Formula & Symmetry & Method & Result & experiment \\
\hline
sillenite TiBi₁₂O₂₀ & - & revPBE & lattice parameter a 10.482 angstrom & a = 10.177 Å (sillenite, single crystal) \\
strontianite (strontium carbonate) & - & r²SCAN & lattice parameter a 5.997 angstrom; b 5.114 angstrom; c-axis length 8.422 angstrom & a = 6.02, b = 5.093, c = 8.376 Å (diffraction, on the paper's own axes) \\
Ba4Au3Ge20 & Pm-3n & r²SCAN & lattice parameter a 10.838 angstrom & a = 10.797 Å (clathrate type I, 298 K) \\
β-cadmium tellurite & - & GGA-PBEsol & lattice parameter a 7.379 angstrom; b 14.439 angstrom; c-axis length 11.025 angstrom & a = 7.458, b = 14.522, c = 11.046 Å (293 K, diffraction, on the paper's own axes) \\